Q: What does rev-vdW-DF2 give for BSb (F-43m)?
A: The VRH shear modulus G is 84.34 GPa, the VRH-averaged elastic modulus E is 195.8 GPa, the elastic constant C11 is 181.0 GPa, the elastic constant C12 is 53.68 GPa and the elastic constant C44 is 101.8 GPa.

Task: estimate the DFT (LDA) result for zirconium ditelluride (P63/mmc).
Answer: calculated band-gap energy 0.00 eV

Q: What does DFT-PBEsol give for Co2NiSi6 (P-3m1) (-3.6% biaxial strain in the (0001) plane)?
A: The V/N is 12.2 Å3/atom.

Task: estimate the SevenNet-l3i5 (machine-learned potential) result for LuGa2AlO6 (R3).
Answer: V/N 10.6 Å3/atom

Task: estimate the DFT-PBEsol result for H2Mg2SiO5 (Imm2) (+1% biaxial strain in the (001) plane).
Answer: energy relative to the unstrained structure 0.879 meV atom⁻¹ and mean in-plane stress (negative in compression) 1.421 GPa

Task: estimate the PET-OMAD-S (machine-learned potential) result for Ti2CN (R-3m) (+3% biaxial strain in the (0001) plane, other dimensions held).
Answer: energy relative to the unstrained structure 30.56 meV atom⁻¹ and mean in-plane stress (negative in compression) 16.07 GPa

Q: What does rSCAN give for HfSnO4 (I41/a) (remark: doubtful: it includes the strain energy of another functional's geometry)?
A: The total-energy difference E − E_P-4m2 is -23.36 meV atom⁻¹.

Q: What does DFT-PBEsol give for FeNi (Pm-3m)?
A: The magnetization M is 1.70 Bohr magnetons per atom.
When Fe0.5Ni0.5 (alloy, Fm-3m) is measured, the saturation moment per atom is 1.65 μB (magnetisation).

Q: What does HSEsol give for Ba2InPO6 (P4/mmm) (on the lattice of Ba2InVO6)?
A: The calculated band-gap energy is 1.39 eV.

Q: What does MACE-MPA-0 (machine-learned potential) give for YScIn2N4 (R-3m)?
A: The V/N is 13.1 Å3/atom.

Q: What does PBE+U give for K2NiC2O6 (Fdd2)?
A: The calculated band gap on the k-point mesh, which may exceed the true gap (0 if below 0.1 eV) is 3.68 eV.

Task: estimate the DFT-PBEsol result for ordered Si0.25Ge0.75 (P3m1) (+1.5% biaxial strain in the (0001) plane, other dimensions held).
Answer: energy relative to the unstrained structure 5.731 meV atom⁻¹ and mean in-plane stress (negative in compression) 2.690 GPa